First-principles data

Within SevenNet-0 (machine-learned potential), trigonal praseodymium sesquioxide (space group P$\bar{3}$m1, #164) (uniaxially strained by +3% along [1$\bar{1}$00]) is found to have a V/N of 16 A^3/atom. Experiment gives unstrained Pr2O3 (P321) a volume of 15.40 Å³/atom (diffraction).

monoclinic Ta$_{4}$NbCr$_{3}$C$_{4}$ (space group Pm, #6) was studied in MACE-MPA-0 (machine-learned potential), where its Voigt–Reuss–Hill shear modulus equals 92.24 GPa, its Young's modulus (Voigt–Reuss–Hill average) equals 243.8 GPa, its ν (Hill average) equals 0.322, its speed of sound (longitudinal, polycrystalline) equals 5.562 km s⁻¹, its isotropic aggregate V$_{S}$ equals 2.852 km s⁻¹ and its Debye temperature from elastic constants equals 410.3 K.

Within LDA, tetragonal Ta$_{3}$Mo (space group P4/mmm, #123) (biaxial ε$_{∥}$ = -0.75%, (001) plane) (remark: without LO-TO splitting) is found to have a highest Γ-point phonon frequency of 207 cm⁻¹.

orthorhombic Li$_{5}$PS$_{4}$Cl$_{2}$ (space group Amm2, #38) (uniaxially strained by +0.75% along [010]) was studied in LDA, where its elastic strain energy equals 0.070 meV atom⁻¹ and its uniaxial stress (tension positive) equals 0.295 GPa.